First-principles data

Formula; Symmetry; Case; Theory; Remark; Result; measured
intermetallic NdCuGa3; I4mm, No. 107; -; PBEsol+SOC; -; "density of electronic states g(E) within roughly 0.2 eV on either side of the Fermi level 1.198 states/eV per atom; largest on-site spin moment 3.020 Bohr magnetons; maximum on-site orbital magnetic moment (absolute value) 2.170 Bohr magnetons"; ordered moment 2.13 μB (single crystal, for Nd, 0.3 K, single-crystal neutron diffraction)
Pd5S (palladium sulfide); C2/m, No. 12; -; PBEsol; -; Debye temperature (elastic) 284.7 K; -
intermetallic AgNi8In3; R3m, No. 160; -; PET-OMat-S (machine-learned potential); -; "elastic constant C44 36.19 GPa; polycrystalline Poisson's ratio ν (Hill average) 0.366; aggregate compressional wave velocity V_P 4.516 km s⁻¹; speed of sound (shear waves, polycrystal) 2.073 km s⁻¹; Debye temperature (elastic) 290.3 K"; -
Sr4NbSb3O14; Cm; -1% biaxial strain in the (001) plane; PBEsol; -; calculated E_g^dir 0.961 eV; -
Pb6S2SeTe3; C2/m; +1.5% biaxial strain in the (001) plane; MN12-SX; -; "photon energy at which the absorption coefficient reaches 10 μm⁻¹ 2.018 eV; reflectance R at λ = 589 nm 49.44 %; k (589 nm) 0.705; 193 nm refractive index 0.815; k (193 nm) 1.604"; -
Ga3PAs2; I-4m2; -; PET-OMAD-S (machine-learned potential); without LO-TO splitting; highest Γ-point phonon frequency 341 1/cm; -
MgAl10O16 (magnesium aluminum oxide); R3m, No. 160; [1-100] axis strained uniaxially by -1.6%; PBE0; -; calculated E_g^dir 7.505 eV; -
ZnCd4Se5 (zinc cadmium selenide); I-4, No. 82; -; evGW0@r²SCAN; -; calculated electronic band gap 1.7 eV; -
Pd10InHgSe2 (palladium indium mercury selenide); I4/mmm, No. 139; biaxially strained by +2% in the (001) plane; HSE06; -; density of electronic states g(E) within roughly 0.4 eV on either side of the Fermi level 0.242 states/eV per atom; -
WGe2; I4/mmm; -; HSE12s; -; density of electronic states g(E) within roughly 0.2 eV on either side of the Fermi level 0.109 states/eV per atom; -
intermetallic RhAgNiAl5; P3m1, No. 156; P = 4 GPa; mBEEF; -; density of electronic states g(E) within roughly 0.2 eV on either side of the Fermi level 0.216 states/eV per atom; -
Pt2Si3; P63/mmc; -0.5% uniaxial strain along [11-20]; r2SCAN; -; "c-axis lattice parameter 12.02 Å; crystallographic density D_x 9.913 g/cm3; average nearest-neighbour interatomic distance 2.461 Å; minimum first-shell distance around Si 2.419 Å; maximum distance from Si to its first-shell neighbors 2.738 Å; average transverse strain 0.202 %"; Pt2Si3 (P63/mmc): a = 3.841, c = 11.924 Å (film, X-ray diffraction)
Ag4CuAuTa2Te8; I-4m2, No. 119; -; PET-OMat-S (machine-learned potential); -; "elastic constant C44 10.81 GPa; polycrystalline Poisson's ratio ν (Hill average) 0.314"; -
Al7P4As3; R3m, No. 160; -; PBEsol; -; electron effective mass 0.32 mₑ; -
HfZr2NbTe8; P2/m; -; HSE06+D3(BJ); -; V/N 27 Å3/atom; -
MnFePt3Ni3; C2/m; -; TASK; -; "density of electronic states g(E) within roughly 0.2 eV on either side of the Fermi level 0.468 states/eV per atom; DOS spin polarization near E_F -38.85 %; largest on-site spin moment 4.016 Bohr magnetons"; -